Calculated properties

- rubidium lithium thallium oxide (Rb4LiTlO4) in I222: DFT-r2SCAN atomic volume 20 Å3/atom
- CsMo2OBr5 in P4/mmm: r2SCAN+U+rVV10 atomic volume 29 Å3/atom
- intermetallic Ti2Co in I4/mcm: DFT-PBEsol atomic volume 14 Å3/atom; vs expt.: Ti2Co (Fd-3m): volume = 12.70 Å³/atom (diffraction)
- sodium lanthanum platinum silicide (Na4LaPtSi3) in Pmmn: DFT-r2SCAN atomic volume 27 Å3/atom